ZnGa6SnN8 (space group P-42m) by DFT-HSE06 → calculated smallest direct gap 2.143 eV
Zn<sub>4</sub>SbPN<sub>6</sub> (space group Cm, no. 8) by DD-r²SCANH → calculated smallest direct gap 3.267 eV
HgTl2PbCl4 (space group C2/m) by AM05 → calculated smallest direct gap 2.462 eV
Li<sub>2</sub>CdGeSe<sub>2</sub>Te<sub>2</sub> (space group Fmm2, no. 42) by DFT-HSE06 → calculated smallest direct gap 1.427 eV
Ba2OTe (space group P4/nmm) by CAM-B3LYP → calculated smallest direct gap 5.394 eV; vs experiment: optical gap = 3.0 eV (approximate value)
BiCuSeO (space group P4/nmm, no. 129), +1.5% (001) biaxial strain, out-of-plane dimension fixed by DFT-PBEsol (remark: doubtful: the gap is so narrow that the bands may be crossed or inverted) → calculated smallest direct gap 0.149 eV
wurtzite silicon carbide, shear strain of +1.5% between the [1-100] and [11-20] directions by DFT-r2SCAN → calculated smallest direct gap 4.415 eV; vs experiment: unstrained SiC (3C, F-43m): smallest direct gap = 6.0 eV (298 K)
aluminum monoxycarbide (space group R-3m, no. 166), (11-20)-plane biaxial strain: +3% by DFT (LDA) → calculated smallest direct gap 0.290 eV
BaSbAsO<sub>6</sub> (space group P312, no. 149), 16 GPa by DFT-r2SCAN → calculated smallest direct gap 4.620 eV
epsilon-FeSi (space group P213), +1% biaxial strain in the (001) plane by DFT-r2SCAN → calculated smallest direct gap 0.319 eV; vs experiment: unstrained FeSi (cubic FeSi (B20), P213): smallest direct gap = 0.07 eV (single crystal, 7 K, spectroscopic ellipsometry)
Ag<sub>2</sub>ZnSnTe<sub>4</sub> (space group I-4, no. 82) by DFT-HSE06 → calculated smallest direct gap 0.903 eV, hole mass (harmonic mean over directions) 0.192 m_e
NaLi<sub>3</sub>Sr<sub>2</sub>Te<sub>4</sub> (space group Cm, no. 8) by DD-RSH-CAM → calculated smallest direct gap 3.996 eV
AgAl2Te3I (space group Cm) by SCAN0 → calculated smallest direct gap 2.939 eV
Tl<sub>2</sub>SCl<sub>4</sub>IBr (space group I4mm, no. 107) by GW (G0W0@HSE06) → calculated smallest direct gap 3.383 eV
double perovskite strontium aluminum tantalate by rSCAN → calculated smallest direct gap 3.897 eV
Ga2In3N5 (space group R3m) by DFT-HSE06 → calculated smallest direct gap 1.036 eV
AlRhF<sub>6</sub> (space group R-3, no. 148), +3% strain along [1-100], no Poisson relaxation by DFT-HSE06 → calculated smallest direct gap 4.256 eV
RbTlPdF<sub>3</sub>Br (space group Pm, no. 6), (001)-plane biaxial strain: +2% by mBEEF → calculated smallest direct gap 2.012 eV
fluorite-type magnesium fluoride by GW (G0W0@r²SCAN) → calculated smallest direct gap 11.62 eV; vs experiment: MgF2 (P42/mnm): band gap = 12.4 eV (reflectance)
SnCdTe<sub>2</sub> (space group P3m1, no. 156), (0001)-plane biaxial strain: +3% by DFT (LDA) (remark: doubtful: the k-points may have missed a band edge, or a crossing of bands) → calculated smallest direct gap 0.390 eV
NaAgSe (space group Cmme, no. 67) by DFT-HSE06 → calculated smallest direct gap 3.361 eV, hole mass (harmonic mean over directions) 1.016 m_e
AlBN2 (space group P-4m2), at 5 GPa by DFT-HSE06 → calculated smallest direct gap 4.465 eV
CaMg<sub>5</sub>As<sub>4</sub> (space group P-3m1, no. 164), (10-10)-plane biaxial strain: -4.5% by r²SCAN-L → calculated smallest direct gap 1.771 eV
V<sub>2</sub>MoO<sub>8</sub> (space group Cmm2, no. 35), (001)-plane biaxial strain: +2% by GLLB-SC → calculated smallest direct gap 2.541 eV
InGa<sub>6</sub>As<sub>5</sub>Sb<sub>2</sub> (space group Imm2, no. 44), (001)-plane biaxial strain: +2% by DFT-HSE06 → calculated smallest direct gap 0.462 eV
InAl2GaAs2Sb2 (space group Pm) by HISS+SOC → calculated smallest direct gap 0.887 eV
CsHF (space group C2/m, no. 12) by DFT-HSE06 → calculated smallest direct gap 7.405 eV
scheelite-type zirconium germanate by DFT-PBEsol → calculated smallest direct gap 4.017 eV
Cu<sub>3</sub>Ga<sub>3</sub>SiSe<sub>8</sub> (space group P-4, no. 81) by RS-DDH → calculated smallest direct gap 1.840 eV
SnGe3Si6 (space group I-4m2), -3% uniaxial strain along [110] by MGGAC → calculated smallest direct gap 0.865 eV
ScWN3 (space group Ama2) by evGW0@PBEsol → calculated smallest direct gap 2.737 eV
ordered SrSe<sub>0.25</sub>Te<sub>0.75</sub> (space group Cmmm, no. 65) by TPSSh → calculated smallest direct gap 2.378 eV